RbMgCuTe2 (space group I-4m2) by AM05 -> calculated direct band gap 1.611 eV
EuCa2Sn4 (space group Immm) by GGA-PBEsol -> calculated density 5.674 g/cm3, mean NN distance 3.041 Å, unit cell dimension a 4.393 Å, lattice constant b 4.626 Å, lattice parameter c 20.36 Å, ⟨dNN⟩ (Eu site, 8-fold coordination) 3.492 Å
TaPt2S4Te2 (space group C2/m) by r²SCAN -> distance from sulfur to the closest atom in its first coordination shell 2.389 Å, longest center-to-vertex distance in the S coordination polyhedron 2.440 Å
Nb2MoO8 (space group Cmm2) by GW (G₀W₀@PBEsol) -> calculated direct band gap 3.137 eV
ZrVCu2Ga4 (space group P4mm), -3% uniaxial strain along [100] by r²SCAN -> V/N 15.0 Å³ per atom
α-nitrogen (N), at 4 GPa by HSE06+D3 -> unit cell dimension a 4.952 Å, calculated density 1.532 g/cm3, mean NN distance 1.100 Å, distance from nitrogen to the closest atom in its first coordination shell 1.100 Å, longest center-to-vertex distance in the N coordination polyhedron 1.100 Å, (V − V0)/V0 -28.80 % [measured: N2 (solid, Pa-3) at ambient pressure: density 1.026 g/cm³ (solid at low temperature); N2 (α-N, Pa-3) at ambient pressure: a = 5.661 Å]
Sb2CrO2S3 (space group I4/mmm), spins ferromagnetic by HSE -> net magnetic moment μ 0.28 μB per atom
SnO (space group Pmn2_1) by r2SCAN+D3(BJ) -> directionally averaged hole effective mass (harmonic mean) 0.723 m₀
NbCu4 (space group R-3m) by HSE -> mean density of states in a window of roughly ±0.2 eV centred on EF 0.389 states/eV per atom
Mn7Ru (space group Im-3m) by GGA-PBEsol -> net magnetic moment μ 1.07 μB per atom
Hf2MnSe3S3 (space group Cm), on the lattice of Ti2MnSe3S3 by GGA-PBEsol -> mean density of states in a window of roughly ±0.2 eV centred on EF 0.208 states/eV per atom, spin polarisation of the electronic states near the Fermi level -36.03 %, largest atomic spin magnetic moment 2.697 μB
CoNi5Cu4 (space group P4/mmm) by vdW-DF-C09 -> net magnetic moment μ 0.30 μB per atom
CrZn (space group P4/nmm), spins up-down-up-down by r²SCAN -> V/N 12.7 Å³ per atom
V6CO2 (space group P-31m) by HISS -> mean density of states in a window of roughly ±0.2 eV centred on EF 0.482 states/eV per atom
Dy4SnSiS2 (space group I-4m2) by GGA-PBEsol -> calculated density 7.526 g/cm3, mean NN distance 2.779 Å, unit cell dimension a 5.768 Å, lattice parameter c 11.42 Å, ⟨dNN⟩ (Dy site, 6-fold coordination) 2.876 Å
Sr2NiSi3 (space group P-62m), on the lattice of Ba2NiSi3 by GGA-PBEsol -> calculated energy gap 0.00 eV
face-centered cubic Ru, +0.5% biaxial strain in the (111) plane by EAM (force field) -> V/N 14.4 Å³ per atom [measured: unstrained Ru (P63/mmc): volume 13.55 Å³/atom (diffraction)]
Sb2S3 (space group R-3c) by PET-OMAD-S (machine-learned potential) (remark: doubtful: it relaxed to a cell whose proportions differ from the given one's by over 8%) -> enthalpy of formation -0.21 eV/atom [measured: Sb2S3 (amorphous): formation enthalpy -147 kJ/mol (298 K)]
PbB2Se4 (space group I422) by MACE-MPA-0 (machine-learned potential) -> B0 41 GPa
In4Al2N3Sb3 (space group P3m1), at 1 GPa by r2SCAN+rVV10 -> (V − V0)/V0 -1.793 %
C4H4GaI3N2 (space group P-1) by HSE06+D3(BJ) -> calculated energy gap 3.32 eV
Ta3SBr7 (space group Cm), +1.5% uniaxial strain along [010] by HSE06+D3(BJ) -> calculated direct band gap 1.594 eV, median optical transition energy 6.457 eV
Zn6MnO8 (space group Fm-3m) by MACE-MPA-0 (machine-learned potential) -> polycrystalline longitudinal elastic wave velocity vl 6.237 km/s, transverse wave speed cT in a polycrystalline solid 2.977 km/s, Debye characteristic temperature from elastic data 452.6 K
ordered V3Ge0.5Si0.5 (space group Pm-3), at 6 GPa by PBEsol+DMFT -> calculated energy gap 0.00 eV
Li2MgHgF6 (space group P4/mmm) by PET-MAD-S 1.6+D3(BJ) (machine-learned potential) -> V/N 15.1 Å³ per atom
PbH4O2Br2 (space group C2/m) by MACE-MPA-0 (machine-learned potential) (remark: doubtful: it relaxed to a cell whose proportions differ from the given one's by over 8%) -> B0 11 GPa
ScZn3AlO6 (space group R3m) by r²SCAN -> electron band mass 0.36 m₀
SiGe3N4O2 (space group P1), +1.5% biaxial strain in the (001) plane by GGA-PBEsol (remark: doubtful: two programs disagree under PBEsol) -> E(ε) − E(0) 3.911 meV atom⁻¹
Fe2Se3 (space group R-3) by PET-OMat-S (machine-learned potential) -> lowest zone-centre optic mode frequency (negative when imaginary) 32.51 cm⁻¹
Nb3Pt2 (space group I4/mmm) by LDA -> mean density of states in a window of roughly ±0.2 eV centred on EF 0.805 states/eV per atom
Y2Cu2In (space group P4/mbm), +2.4% uniaxial strain along [110] by r²SCAN -> mean strain normal to the load axis -0.778 %
Ru11Si5 (space group Pm-3m) by r²SCAN -> mean density of states in a window of roughly ±0.4 eV centred on EF 0.744 states/eV per atom, spin polarisation of the electronic states near the Fermi level -20.30 %, largest atomic spin magnetic moment 1.091 μB